formula; symmetry; case; theory; remark; result; experiment
orthorhombic TaNbCN; Pmma, No. 51; 1 + 1 superlattice; PET-OMat-S (machine-learned potential); -; bulk elastic modulus 306 GPa; -
Bi2Te2Se; -; sheet, two layers, parallel, Te over Bi; rSCAN; -; electron affinity 4.49 eV; -
orthorhombic SiGe; Pmma, No. 51; 2 + 2 superlattice; DFT-HSE06; -; calculated band gap 0.96 eV; Si0.5Ge0.5 (alloy, amorphous): optical gap 1.45 eV (film, hydrogenated a-Si,Ge:H, about 50 at.% Ge, glow discharge, Tauc plot)
tetragonal Hf2N; P4_2/mnm, No. 136; -; DFT (LDA); doubtful: it includes the strain energy of another functional's geometry; ΔE_f -1.55 eV atom⁻¹; -
tetragonal SnPbSeTe; P4/mmm, No. 123; -; MS2; -; average volume per atom 30.1 A^3/atom; -
InGaS2; -; sheet; BLYP+D3; doubtful; electron affinity 4.13 eV; -
hexagonal WAl5; P6_322, No. 182; -; LAK; -; ΔE_f -0.18 eV atom⁻¹; -
α-NiS; P6_3/mmc, No. 194; -; PET-OMat-S (machine-learned potential); -; ΔE_f -0.28 eV atom⁻¹; formation enthalpy -92.8 kJ/mol (NiAs type, 298 K)
cubic perovskite CsCdBr3; -; -; DFT-PBEsol; -; ΔE_f -1.37 eV atom⁻¹; CsCdBr3 (P63/mmc): formation enthalpy -743 kJ/mol (powder, 298.1 K, solution calorimetry)
trigonal AlInB2N4; P3m1, No. 156; 2 + 2 superlattice; DFT-PBEsol; -; "D_calc 4.934 g cm⁻³; mean distance to the closest neighbouring atom 1.672 Å; cell parameter a 2.936 Å; c lattice constant 19.78 Å; average nearest-neighbor distance around Al (CN = 4) 1.849 Å; average nearest-neighbor distance around In (CN = 4) 2.063 Å"; -
monoclinic SnGeSi2O8; Pm, No. 6; 1 + 1 superlattice; DFT-r2SCAN; -; calculated band gap 3.08 eV; -
hexagonal LiAlPI; P6_3mc, No. 186; -; MACE-MPA-0 (machine-learned potential); -; average volume per atom 26.9 A^3/atom; -
rhombohedral TaWN; R-3m, No. 166; 2 + 2 superlattice; DFT (LDA); -; average volume per atom 12.3 A^3/atom; -
monoclinic CoNiGeSi; Pm, No. 6; 1 + 1 superlattice; PET-OMat-S (machine-learned potential); -; bulk elastic modulus 160 GPa; -
tetragonal NaAgTe; P4/nmm, No. 129; -; SevenNet-0 (machine-learned potential); -; ΔE_f -0.57 eV atom⁻¹; -
trigonal PtNiCu; P3m1, No. 156; -; DFT-PBE; doubtful: it includes the strain energy of another functional's geometry; ΔE_f 0.00 eV atom⁻¹; -